Computed values

At the PET-OMAD-S (machine-learned potential) level, monoclinic Ba2SrCu3O6 (C2/m) shows a min. optical phonon freq. at Γ (imag. as negative) of 101.4 cm^-1.

According to PET-MAD-S 1.6 (machine-learned potential), monoclinic Cu2CdSiSeTe3 (Cm) (remark: without LO-TO splitting) has a maximum zone-center phonon frequency (no LO-TO splitting) of 360 cm^-1.

According to mBJ, rhombohedral Mg6BeSe3Te4 (R3m) has a calculated band-gap energy of 2.92 eV.

According to r2SCAN+SOC, tetragonal TaSiP (P4/nmm) has a ΔEf of -0.65 eV/atom.

At the SCAN+rVV10 level, Sn6Si5Ge (Cm) (remark: doubtful: it includes the strain energy of another functional's geometry) shows a ΔEf of 0.12 eV/atom.

At the HSE06 level, hexagonal TaAu3 (P-6m2) shows a DOS within ~0.2 eV of EF of 0.352 states/eV per atom and an average Fermi velocity of 7.412 10⁵ m/s.

At the LDA level, cubic LaAgZn2 (Fm-3m) shows a DOS within ~0.2 eV of EF of 0.373 states/eV per atom and an average Fermi velocity of 4.953 10⁵ m/s.

According to MACE-MPA-0 (machine-learned potential), Na2MgSnSe4 (I-4) (remark: doubtful: it relaxed to a cell whose proportions differ from the given one's by over 8%) has a stiffness matrix element C44 of 12.22 GPa, an isotropic Poisson ratio (VRH) of 0.372, a longitudinal acoustic velocity (polycrystalline average) of 3.152 km s⁻¹, a vt (polycrystal) of 1.421 km s⁻¹ and a Debye temperature from elastic constants of 152.5 K.

According to HSE06, rock salt indium monotelluride (+1.2% biaxial strain in the (111) plane) has an E_strain of 1.690 meV per atom.

At the LAK level, BaSrMg4Ag6 (P6/mmm) shows a DOS within ~0.4 eV of EF of 0.435 states/eV per atom.

According to r2SCAN, tetragonal InSbS4 (I-4) (remark: doubtful) has a hole effective mass (harmonic mean over directions) of 0.690 m_e.

At the LDA level, Ca2ScWO6 (C2/m) shows a ΔEf of -3.29 eV/atom.

According to PBEsol, trigonal In3Al3NP5 (P3m1) (+0.5% uniaxial strain along [1-100]) has an E_strain of 0.128 meV per atom and a uniaxial stress (+ tensile, − compressive) of 0.447 GPa.

According to LDA, orthorhombic SiGeN2 (Pmn2_1) has a mean atomic volume of 13.2 Å3/atom.

At the PET-OMat-S+D3(BJ) (machine-learned potential) level, HP1-silicon disulfide (+0.8% uniaxial strain along [010]) (remark: without LO-TO splitting) shows a maximum zone-center phonon frequency (no LO-TO splitting) of 594 cm^-1. In experiments on unstrained SiS2 (bulk chain structure of edge-sharing tetrahedra, Ibam), the highest zone-centre phonon is 630 cm⁻¹ (Raman).

At the PBEsol level, tetragonal La2PtNiN (P4/mmm) (remark: without LO-TO splitting) shows a maximum zone-center phonon frequency (no LO-TO splitting) of 720 cm^-1.